First-principles data

formula  space group  system  functional  remark  result  experiment
Nb-Au compound Nb₁₃Au₃  Pmmm, no. 47  neutral vacancy on the niobium sublattice (site 4 of 6), 32-atom supercell  optPBE-vdW  -  density of electronic states g(E) within roughly 0.4 eV on either side of the Fermi level 1.082 states/eV per atom  -
HfZrS₂Te₂  P2/m, no. 10  -  rVV10  -  mean atomic volume 27 A^3/atom  -
zirconium chromium oxide (Zr₃CrO)  Cmcm, no. 63  -  LDA  -  density of electronic states g(E) within roughly 0.4 eV on either side of the Fermi level 0.951 states/eV per atom  -
half-Heusler TiPtGe  F-43m  Sc substituting for Pt, 1 in 8  LDA  -  net spin magnetic moment per cell 2.999 μ_B; largest local magnetic moment (spin contribution) 0.589 μ_B  -
Fe3Co2Pd  P4/mmm  (110) surface, 5.8 Å film  PBEsol  -  vacuum work function 4.9 eV  -
Y2Ir4NiGa3  C222  Rh substituting for Ir (site 1 of 3), 1 in 12  PBEsol  -  a-axis lattice constant 5.636 Å; b 5.646 Å; unit-cell edge length c 10.72 Å; mean distance between the dopant and its 4 nearest neighbours 2.455 Å; relative change in volume per atom -0.046 %  -
Li₂AgAsS₄  I4̄2m, no. 121  (100) face, 13.9 Å thick film  sX-LDA  -  calculated minimum direct energy gap 1.901 eV  -
TaVSi₂AsP  P4mm, no. 99  -  PBEsol+DMFT  -  largest persistent d-electron local moment in the paramagnet 0.094 μ_B; max. d-shell μ_inst 1.790 μ_B; mass enhancement m*/m 1.093  -
Ta₂Nb₂CN₃  P3̄m1, no. 164  (112̄0) face, 4.6 Å thick film  r²SCAN  -  density of electronic states g(E) within roughly 0.2 eV on either side of the Fermi level 0.470 states/eV per atom  -
Mg2YPt9  P4/mmm  Ag substituting for Mg, 1 in 4  AM05  -  density of electronic states g(E) within roughly 0.4 eV on either side of the Fermi level 0.818 states/eV per atom  -
NbAuSe2  P63/mmc  -  PBEsol  -  mean atomic volume 21 A^3/atom  -
BeCdSSe  P3m1  neutral S interstitial, 36-atom cell, from the pure elements  PBEsol+D3(BJ)  doubtful: it includes the strain energy of another functional's geometry  E_f -0.5 eV  -
LiO  P-6m2  -  r²SCAN  -  calculated minimum direct energy gap 2.905 eV  LiO (P63/mmc): optical gap = 3.0 eV (powder, 295 K, UV/Vis diffuse reflectance)
CaY2As2  P4/mbm  -  r2SCAN+SOC  -  density of electronic states g(E) within roughly 0.2 eV on either side of the Fermi level 0.219 states/eV per atom  -
BaZnOS  Pca2₁, no. 29  (100) face, 12.5 Å thick film  r²SCAN  -  calculated electronic band gap 2.4 eV  bulk BaZnOS (orthorhombic): band gap = 3.9 eV
potassium sodium chromium oxide (KNa₂CrO₄)  I4̄2m, no. 121  (100) face, 14.4 Å thick film  r2SCAN+rVV10  -  largest local magnetic moment (spin contribution) 0.846 μ_B  -
α-WB  I41/amd  -  PBEsol  -  mean atomic volume 10 A^3/atom  volume = 10.27 Å³/atom (diffraction)
rubidium gallium chromium oxide (RbGaCr₂O₈)  C2/m, no. 12  niobium-on-chromium substitution, on 1 of 6 sublattice sites  HSE06  -  a-axis lattice constant 8.985 Å; b 5.485 Å; unit-cell edge length c 8.096 Å; mean distance between the dopant and its 4 nearest neighbours 1.839 Å; relative change in volume per atom 2.865 %  -
calcium copper oxide (Ca₂Cu₃O₅)  Cmmm, no. 65  (100) face, 5.8 Å thick film  WC  -  γ_surf 1.2 J m⁻²  -
tantalum platinum telluride (TaPtTe₅)  P2₁/m, no. 11  -  LDA  -  density of electronic states g(E) within roughly 0.4 eV on either side of the Fermi level 0.286 states/eV per atom  -
CoTeO₃  Pnma, no. 62  (001) face, 5.3 Å thick film  r2SCAN+rVV10  not the ground state; doubtful: it includes the strain energy of another functional's geometry  γ_surf 0.6 J m⁻²  -
rubidium copper bromide (Rb₂CuBr₃)  Pnma, no. 62  chlorine-on-bromine substitution (site 1 of 3), on 1 of 24 sublattice sites  LDA  doubtful: it includes the strain energy of another functional's geometry  substitution energy -0.2 eV  -
Pd9Au2Zn  P4/mmm  neutral Pd-on-Au antisite, 24-atom cell, from the pure elements  r2SCAN+D3(BJ)+SOC  doubtful: it includes the strain energy of another functional's geometry  E_f 0.3 eV  -
titanium indium bismuth arsenide (Ti₁₅In₆BiAs₂)  Fmmm, no. 69  -  r2SCAN+rVV10  -  calculated electronic band gap 0.0 eV  -
Rh-Al compound Rh₃Al  P4/mbm, no. 127  cobalt-on-rhodium substitution (12-fold site), on 1 of 24 sublattice sites  r²SCAN  -  a-axis lattice constant 5.203 Å; unit-cell edge length c 4.030 Å; mean distance between the dopant and its 12 nearest neighbours 2.689 Å; relative change in volume per atom -0.260 %  -
Au  Fm3̄m, no. 225  substitutional niobium, on 1 of 27 sublattice sites  r2SCAN+SOC  -  density of electronic states g(E) within roughly 0.4 eV on either side of the Fermi level 0.456 states/eV per atom  -
ε-VPO5  Cc  Si substituting for P, 1 in 4  r²SCAN  -  a-axis lattice constant 7.261 Å; b 7.009 Å; unit-cell edge length c 7.288 Å; mean distance between the dopant and its 4 nearest neighbours 1.620 Å; relative change in volume per atom 1.841 %  -
lanthanum zinc nitride (LaZn₃N₃)  P6₃/mmc, no. 194  neutral vacancy on the zinc sublattice (3-fold site), 42-atom supercell  BLYP  doubtful: the moment doesn't fit the electron count, so bands are partly filled on this k-mesh  calculated largest spacing between adjacent energy levels near the Fermi level 0.635 eV; calculated energy separation between the highest filled and lowest empty states 0.000 eV  -
zirconium titanium molybdenum carbide (Zr₃TiMoC₅)  Cm, no. 8  -  r²SCAN  -  density of electronic states g(E) within roughly 0.4 eV on either side of the Fermi level 0.223 states/eV per atom  -
La-Ag-Al compound La₁₂AgAl₃  P4/mmm, no. 123  neutral vacancy on the lanthanum sublattice (site 4 of 5), pure-element reservoirs, 32-atom supercell  r²SCAN  doubtful: the cell's symmetry or starting geometry may have kept it from a lower structure  E_f 0.7 eV  -
Pb2SSe  Cm  neutral S vacancy (site 2 of 3), 36-atom cell  r²SCAN  -  average outward displacement of the defect's nearest neighbors -0.080 Å; largest displacement magnitude among host-lattice atoms 0.303 Å  -
Mg2ScZn  P4mm  -  MACE-MPA-0 (machine-learned potential)  without LO-TO splitting  highest-frequency Γ mode without LO–TO splitting 214 cm^-1  -